DFT results

Compound, Space group, Case, Theory, Remark, Result, observed
rhombohedral In4C3, "R-3m, no. 166", -, PBEsol, -, E_f 0.98 eV atom⁻¹, -
hexagonal Ta3AlC2, "P6_3/mmc, no. 194", -, LAK, doubtful: it includes the strain energy of another functional's geometry, E_f -0.64 eV atom⁻¹, -
Sn, Pm-3m, -, PBEsol, -, G_VRH 15.68 GPa; aggregate Young's modulus Y (VRH) 42.89 GPa; elastic tensor component C11 134.1 GPa; elastic tensor component C12 14.23 GPa; elastic tensor component C44 3.35 GPa; Poisson's ratio (Hill) 0.368, "Sn (I41/amd): shear modulus = 20 GPa; Sn (tetragonal, I41/amd): Young's modulus = 49.9 GPa, Poisson's ratio = 0.33 (298 K)"
gamma-HMnO2, P21/c, +2.25% shear strain between [100] and [010], r2SCAN, -, mh* (harmonic average over directions) 2.851 m_0; maximum local spin moment 3.684 Bohr magnetons; strain energy 0.950 meV/atom; shear stress 1.562 GPa, -
hexagonal titanium (Ti), "P6/mmm, no. 191", -, PBEsol, -, average volume per atom 16.4 Å³/atom, Ti (P63/mmc): volume = 17.66 Å³/atom (diffraction)
rhombohedral Ag2I3, "R-3c, no. 167", -, PBEsol, -, bulk modulus B0 35 GPa, -
trigonal Sn3Si3C4Ge2, "P3m1, no. 156", -1% uniaxial strain along [1-100], rev-vdW-DF2, -, electronic density of states near the Fermi level (within about 0.4 eV) 0.151 states/eV per atom; strain energy 0.688 meV/atom; uniaxial tensile stress (negative in compression) -1.444 GPa, -
monoclinic La2YLuO6, "Pm, no. 6", -, r2SCAN, -, "theoretical direct gap Eg,dir 4.605 eV", -
monoclinic CoRu3Si4, "Pm, no. 6", -0.75% uniaxial strain along [100], PBE, -, electronic density of states near the Fermi level (within about 0.2 eV) 0.631 states/eV per atom; spin polarization near the Fermi level -4.00 %; maximum local spin moment 0.491 Bohr magnetons; strain energy 0.705 meV/atom; uniaxial tensile stress (negative in compression) -2.156 GPa, -
HfTa3NbC5, Imm2, -, PBE, -, unit-cell parameter a 3.187 angstrom; unit-cell parameter b 4.510 angstrom; lattice parameter c 15.94 angstrom; mass density 12.67 g/cm^3; average distance from each atom to its closest neighbor 2.241 angstrom; shortest Nb nearest-neighbour distance 2.249 angstrom, -
trigonal CuAgInSn, "P3m1, no. 156", +1% biaxial strain in the (10-10) plane, LDA, -, average volume per atom 20.3 Å³/atom, -
MnFe2Pd3Ni6, Pm, +1.5% uniaxial strain along [001], PBEsol, -, magnetization M 1.19 μB/atom, -
orthorhombic Al3InP2As2, "Fmm2, no. 42", -, PBE, -, E_f -0.47 eV atom⁻¹, -
Sb2SSeTe, -, isolated sheet, PBE, doubtful, ionization potential (IP) 5.93 eV, -
rutile vanadium(IV) oxide, "P4_2/mnm, no. 136", spins alternating (001) planes, PBEsol, -, mass density 4.804 g/cm^3; average distance from each atom to its closest neighbor 1.897 angstrom, "VO2 (tetragonal, P42/mnm): density = 4.65 g/cm³ (theoretical density)"
hexagonal ordered W0.5Mo0.5Se2, "P-6m2, no. 187", -, GFN1-xTB (tight binding), doubtful: it relaxed to a cell whose proportions differ from the given one's by over 8%, average volume per atom 19.3 Å³/atom, -